Simulation summary

When Fe3Cu5 (P2/m) (at 4 GPa) is calculated with hybrid DFT (HSE06), the theoretical bandgap is 0.0 eV.
We ran DSH on SrPbF6 (R-3) (on the lattice of BaPbF6) and found that its theoretical bandgap is 7.8 eV.
When orthorhombic HgMgPb₂S₄ (Pmm2, #25) is calculated with DFT-PBEsol, the theoretical bandgap is 0.0 eV.
We ran SCAN0 on trigonal Ba₂I₃Br (P3̄m1, #164) and found that its theoretical direct gap Eg,dir is 4.660 eV.
We ran LC-ωPBE on γ-Ta₂Ba₄O₉ (P6₃/m, #176) (at 4 gigapascals) and found that its theoretical bandgap is 11.2 eV.
When hexagonal Cu₃Co₂Zr₃ (P6̄2m, #189) (-2.25% axial strain in the [0001] direction) is calculated with DFT (r2SCAN), the a-axis lattice constant is 6.720 Å, the c-axis lattice parameter is 3.175 Å, the ρ is 7.785 g cm⁻³, the average distance from each atom to its closest neighbor is 2.580 Å, the d_min(Co–first shell) is 2.574 Å and the d_max from Co to its first coordination shell is 2.691 Å.
We ran evGW0@r²SCAN on trigonal MnLiRb₂H₆ (P3̄m1, #164) (remark: doubtful) and found that its theoretical bandgap is 3.0 eV.
When Li3VO4 (P2/c) (-2% uniaxial strain along [010]) is calculated with mBEEF, the theoretical bandgap is 2.6 eV. As measured, unstrained Li3VO4 (Pmn21) has an optical gap of 3.87 eV (single crystal, UV-visible transmission edge).